tantalum niobium carbide (Ta5Nb3C4) (space group #8) by HISS -> electronic DOS in a window of about ±0.4 eV centered on the Fermi energy 0.190 states/eV per atom
La-Pd-Zn-Al compound La2Pd3Zn4Al (space group #115) by r²SCAN+SOC -> electronic DOS in a window of about ±0.4 eV centered on the Fermi energy 0.529 states/eV per atom
titanium ruthenium silicide (TiRuSi) (space group #62) by DFT (LDA) -> electronic DOS in a window of about ±0.4 eV centered on the Fermi energy 0.600 states/eV per atom
AlB2-type B2Sc, N_B center, on 1 of 16 sublattice sites by r²SCAN+D3(BJ)-ATM -> electronic DOS in a window of about ±0.4 eV centered on the Fermi energy 0.258 states/eV per atom
TaSn2Se6, neutral Se-on-Sn antisite in a sheet, 27-atom cell by DFT (PBEsol) -> electronic DOS in a window of about ±0.4 eV centered on the Fermi energy 0.295 states/eV per atom
titanium gallium antimonide (Ti5GaSb2) (space group #140) by hybrid DFT (HSE06) -> electronic DOS in a window of about ±0.4 eV centered on the Fermi energy 0.539 states/eV per atom
Mg4Zr4Pd3Pt5 (space group Cm) by r²SCAN+SOC -> electronic DOS in a window of about ±0.4 eV centered on the Fermi energy 0.540 states/eV per atom
lanthanum titanium oxide (La3Ti4O12) (space group #38), Va_La (q = 0) center (site 3 of 3), 38-atom host supercell by DFT (PBEsol) -> electronic DOS in a window of about ±0.4 eV centered on the Fermi energy 0.450 states/eV per atom
Y-Cu-Ga-Al compound Y3CuGa2Al3 (space group #157) by v2-sregTM -> electronic DOS in a window of about ±0.4 eV centered on the Fermi energy 0.403 states/eV per atom
scandium gallium silicide (Sc5Ga2Si) (space group #69) by hybrid DFT (HSE06) -> electronic DOS in a window of about ±0.4 eV centered on the Fermi energy 0.697 states/eV per atom
CoAl2 (space group P4/mmm) by DFT (LDA) -> electronic DOS in a window of about ±0.4 eV centered on the Fermi energy 0.452 states/eV per atom
vanadium tin germanide (VSnGe) (space group #153) by BLYP -> electronic DOS in a window of about ±0.4 eV centered on the Fermi energy 0.649 states/eV per atom, near-EF spin polarization 7.20 %, maximum local spin moment 0.323 Bohr magnetons
Fe-Pt compound FePt3 (space group #123) by r²SCAN+rVV10 -> electronic DOS in a window of about ±0.4 eV centered on the Fermi energy 0.697 states/eV per atom, maximum local spin moment 3.614 Bohr magnetons [lab value: FePt3 (Pm-3m): ordered moment 3.3 μB (for Fe, neutron diffraction)]
tantalum tungsten molybdenum sulfide (Ta2WMoS8) (space group #187), Sb_S center (site 2 of 4), Sb doping level: 12.5% by r²SCAN+D3(BJ) -> electronic DOS in a window of about ±0.4 eV centered on the Fermi energy 0.469 states/eV per atom
As2La6P3Se (space group #2), Si_As center, on 1 of 6 sublattice sites by r²SCAN+SOC (remark: doubtful: the average over energy may be far from the value at the Fermi level itself, and can even change the other way) -> electronic DOS in a window of about ±0.4 eV centered on the Fermi energy 0.191 states/eV per atom
Ca-Pt-Pd-Al compound Ca2Pt3PdAl4 (space group #115), Va_Pt (q = 0) center (4-fold site), 40-atom host supercell by hybrid DFT (HSE06) -> electronic DOS in a window of about ±0.4 eV centered on the Fermi energy 0.381 states/eV per atom